Simulation summary

With r2SCAN, we obtain for HgLiNaO2 (P4/nmm) a volume of 14.6 Å³/atom.

With r²SCAN+rVV10, we obtain for TaSn2O6 (P2_1/c) a density of 7.63 g/cm³, an energy above competing phases of 2 meV/atom and a cohesive energy of 5.97 eV/atom.

Calculations on LiPN2 (Pna2_1) with r2SCAN yield a shear modulus of 113 GPa and a Young's modulus of 268 GPa.

Calculations on Ru3Te5 (P2_1/c) with r²SCAN+rVV10 yield a volume of 22.3 Å³/atom.

With r²SCAN+rVV10, we obtain for the (130) surface plane of PdCd5Cs4S8 (C2) (remark: may be polar) a surface energy of 0.44 J/m2.

Calculations on CdBr2Cl3 (P-1) with r²SCAN+rVV10 yield a volume of 28.4 Å³/atom.

With r2SCAN, we obtain for YSrO2 (R-3m) a density of 5.69 g/cm³, an energy above competing phases of 182 meV/atom, a cohesive energy of 5.89 eV/atom and a states at Fermi level of 0.28 per eV per atom.

Calculations on SrMg5Ge3 (Cmcm) with r2SCAN yield a formation energy of -0.38 eV/atom.

Calculations on SnTlPm2Li3 (R3m) with r2SCAN yield a bulk modulus of 47 GPa.

With r2SCAN, we obtain for PtRh5Co4 (P-3m1) a shear modulus of 128 GPa and a Young's modulus of 329 GPa.

Calculations on Ni2Zr3Th (Fmm2) with r2SCAN yield a density of 8.85 g/cm³, an energy above competing phases of 29 meV/atom, a cohesive energy of 5.66 eV/atom and a states at Fermi level of 0.95 per eV per atom.

Experiment gives MgGeO3 (C2/c) a highest zone-centre phonon of 859 cm⁻¹ (powder, micro-Raman spectroscopy). Calculations on clinopyroxene MgGeO3 with a learned potential, harmonic, on a structure that the potential relaxed and DFT didn't yield a lowest optical phonon at Γ (negative if imaginary) by a learned potential of 123 cm⁻¹, a highest phonon at Γ without the LO shift by a learned potential of 881 cm⁻¹, a lowest phonon among the waves that double the cell (negative if imaginary) by a learned potential of 86 cm⁻¹, a most imaginary phonon (negative, or 0 if there is none) by a learned potential of 0 cm⁻¹, a top of the phonon spectrum by a learned potential of 950 cm⁻¹ and a mean phonon frequency by a learned potential of 431 cm⁻¹.

Calculations on Co13Ir4B2 (Cmmm) (double counting: fixed, bands: pbesol, kelvin: 600) with PBEsol+DMFT at 600 K with a fixed double counting, paramagnetic yield a paramagnet's gap by DMFT of 0.0 eV, a mass enhancement by DMFT of 3.40, an electronic heat capacity coefficient γ by DMFT, per formula unit of 556.2 mJ/(mol K²), a paramagnet's largest lasting local moment along one axis by DMFT of 1.31 μB and a largest instantaneous local moment along one axis by DMFT of 1.80 μB.

With r2SCAN, we obtain for FeZn2CuO4 (P-3m1) a density of 5.59 g/cm³, an energy above competing phases of 48 meV/atom and a cohesive energy of 4.25 eV/atom.

Calculations on MgCuGe3N5 (P2_1) with r²SCAN+rVV10 yield a volume of 11.3 Å³/atom.

With r2SCAN, we obtain for MgBa2Te3 (Pnma) a formation energy of -1.76 eV/atom.

Calculations on SnGaO2 (P2_1/c) with r²SCAN+rVV10 yield a density of 6.24 g/cm³, an energy above competing phases of 55 meV/atom, a cohesive energy of 4.70 eV/atom and a states at Fermi level of 0.06 per eV per atom.

Calculations on WFe2CoP2 (Pmn21) with r2SCAN yield a self-consistent anisotropy field in r2SCAN of 17.8 T, a self-consistent magnetic hardness κ in r2SCAN of 4.05, a self-consistent bound on the energy product in r2SCAN of 58 kJ/m³ and a magnetisation μ0M in r2SCAN of 0.54 T.

Calculations on NbAl2MnLi3O7 (Pc) with r2SCAN yield a bulk modulus of 151 GPa.

With r²SCAN+U, we obtain for VFeO4 (Cc) an energy above competing phases of 57 meV/atom.

Measurements on MgS (rock salt, Fm-3m) find a formation enthalpy of -346 kJ/mol. With r2SCAN, we obtain for MgS (P42/mnm) a formation energy of -1.63 eV/atom.

Calculations on Zr2Mn2Y2CaNaO12 (Cc) with r2SCAN yield a shear modulus of 74 GPa and a Young's modulus of 195 GPa.

Calculations on Ru4Si3 (Pnma) with r2SCAN yield a formation energy of -0.56 eV/atom.

With HSE06, we obtain for Ir2Sc2Ba3O12 (Pn-3m) a theoretical least direct gap of 1.23 eV.

With r2SCAN, we obtain for BeB9O13(OH)3 (P1) a density of 2.94 g/cm³, an energy above competing phases of 31 meV/atom and a cohesive energy of 6.19 eV/atom.

Measurements on AlPO4 (phase not stated) find a formation enthalpy of -1733 kJ/mol (298 K). Calculations on AlPO4 (P222_1) with r2SCAN yield a formation energy of -2.61 eV/atom.

With r2SCAN, we obtain for Al8Fe2Cr2Nd (Fmmm) a volume of 15.8 Å³/atom.

Calculations on Mn4SiO10 (P4_2/mnm) with r²SCAN+U yield a lead of the best altermagnetic order over the best other of -6.2 meV per magnetic atom.

Calculations on Pd8Te (I4/mmm) with r2SCAN yield a density of 11.60 g/cm³, an energy above competing phases of 12 meV/atom, a cohesive energy of 4.02 eV/atom and a states at Fermi level of 0.99 per eV per atom.

Calculations on Mo2ZnO7 (P1) with r2SCAN yield a density of 4.76 g/cm³, an energy above competing phases of 55 meV/atom and a cohesive energy of 5.22 eV/atom.

With r2SCAN, we obtain for HfBaTe2 (P6_3/mmc) a density of 7.49 g/cm³, an energy above competing phases of 327 meV/atom, a cohesive energy of 4.37 eV/atom and a states at Fermi level of 0.65 per eV per atom.

Calculations on NiFe3Mn2B3 (Fmmm) with r2SCAN (remark: the magnetic order is undecided) yield a magnetic moment of 0.00 μB/atom.